[r2SCAN] w-boron nitride: bulk modulus = 391 GPa; vs experiment: bulk modulus = 400 GPa (wurtzite, 300 K)
[LDA] rock-salt europous oxide, +1% [111] uniaxial strain, lateral dimensions fixed (remark: doubtful): average DOS within approximately ±0.2 eV of the Fermi level = 0.749 states/eV per atom, spin polarization P close to the Fermi level = 82.23 %
[PBEsol] rhombohedral WTa₂HfC₄ (space group R3m, no. 160), -3% isotropic strain within the (0001) plane: volume = 11 Å3/atom
[HSE06@PBE] monoclinic Sn₃GeSi₂N₈ (space group Pm, no. 6), +1.5% isotropic strain within the (001) plane: theoretical band gap Eg = 2.6 eV
[PBE] hexagonal tungsten(IV) sulfide (space group P6₃/mmc, no. 194), +1.2% isotropic strain within the (0001) plane: harmonic average of the effective mass of holes over crystal directions = 0.581 m_0; vs experiment: WS2 (single-layer 2H, P63/mmc): hole mass = 0.45 m_e (monolayer, doped, 85 K, ARPES)
[rigid-ion Morse (force field)] orthorhombic ordered Sn₀.₅Ge₀.₅O₂ (space group Pmn2₁, no. 31), +1.5% strain applied along the [100] axis: volume = 11 Å3/atom
[PBE] ordered Bi₂Te₁.₅Se₁.₅, ultrathin sheet, +2.25% in-plane biaxial strain: me* = 0.10 m_0
[HSE06+D4] α-trisilicon tetranitride, -0.5% isotropic strain within the (11-20) plane: theoretical Eg (direct) = 6.114 eV; vs experiment: unstrained Si3N4 (P31c): optical gap = 5.6 eV (powder, diffuse reflectance edge)
[HSE06@PBE] AgP2 (space group P21/c), +1% biaxial strain in the (001) plane: theoretical Eg (direct) = 1.279 eV
[PBE] marcasite-type ruthenium diarsenide: θD from elastic constants = 462.5 K
[PBE] Zr2SiO3 (space group P-6m2): average DOS within approximately ±0.2 eV of the Fermi level = 0.581 states/eV per atom
[GLLB-SC] hexagonal Al₂GaN₃ (space group P6₃mc, no. 186), +3.6% shear, axes [1-100] and [0001]: harmonic average of the effective mass of holes over crystal directions = 0.859 m_0
[PBEsol] alpha-quartz silicon(IV) oxide (space group P3₁21, no. 152) (remark: without LO-TO splitting): ω_max(Γ) = 1141 cm-1; vs experiment: highest zone-centre phonon = 1157 cm⁻¹ (1.5 K, infrared reflectivity fit)
[PBE] orthorhombic ordered Hf₀.₂₅Zr₀.₇₅Se₂ (space group Amm2, no. 38) (remark: doubtful: it includes the strain energy of another functional's geometry): formation enthalpy = -1.1 eV/atom
[PET-OMAD-S (machine-learned potential)] trigonal ZrCo₂Si₆ (space group P-3m1, no. 164), -2% isotropic strain within the (11-20) plane: E(ε) − E(0) = 10.15 meV per atom, mean in-plane stress σ∥ (positive = tensile) = -5.855 GPa
[PBE] orthorhombic PtNa₂O₂ (space group Immm, no. 71), +2.4% isotropic strain within the (001) plane: longest center-to-vertex distance in the O coordination polyhedron = 2.082 angstrom, perpendicular strain ε⊥ along the (001) normal = -1.538 %